DFT results

1. anatase TiO2: HSE06 computed maximum gap around the Fermi energy 3.714 eV, computed HOMO-LUMO energy gap ΔEHL 3.714 eV; vs expt.: band gap 3.18 eV (anatase)
2. Mg3V2O8 (magnesium vanadium oxide) [R-3m, No. 166], Ti(V) center, 1-in-4 replacement: HSE06 computed maximum gap around the Fermi energy 3.602 eV, computed HOMO-LUMO energy gap ΔEHL 0.306 eV, total spin magnetic moment of the cell 1 μB, max. atomic spin moment ms 0.223 μB; vs expt.: undoped Mg3V2O8 (Cmce): optical gap 3.85 eV (fundamental absorption boundary, optical absorption)
3. Sr2In4O7N [P1, No. 1], two dopants in close proximity: HSE06 (remark: doubtful) computed maximum gap around the Fermi energy 1.611 eV
4. BaMnPtO6 [P312], neutral H interstitial, 27-atom cell: TASK computed maximum gap around the Fermi energy 1.078 eV, computed HOMO-LUMO energy gap ΔEHL 0.000 eV
5. Li4Sr3Si2N6 [C2/m], neutral Li vacancy, 45-atom cell: PBEsol+D3 computed maximum gap around the Fermi energy 2.214 eV, computed HOMO-LUMO energy gap ΔEHL 0.000 eV
6. Ag3CuI4 [I-42m], neutral Ag vacancy (site 2 of 2), 32-atom cell: vdW-DF2 computed maximum gap around the Fermi energy 1.058 eV, computed HOMO-LUMO energy gap ΔEHL 0.000 eV
7. reidite (ZrSiO4), Fe(Si) center, 1-in-8 replacement: HSE06 (remark: doubtful) computed maximum gap around the Fermi energy 2.153 eV; vs expt.: undoped ZrSiO4 (I41/amd): band gap 7.1 eV (estimate from synchrotron-excited luminescence spectra)
8. ordered W0.75Mo0.25Se0.75Te1.25 [Cm, No. 8], Bi(Se) center (site 3 of 3), 1-in-6 replacement: HSE06 computed maximum gap around the Fermi energy 0.747 eV, computed HOMO-LUMO energy gap ΔEHL 0.000 eV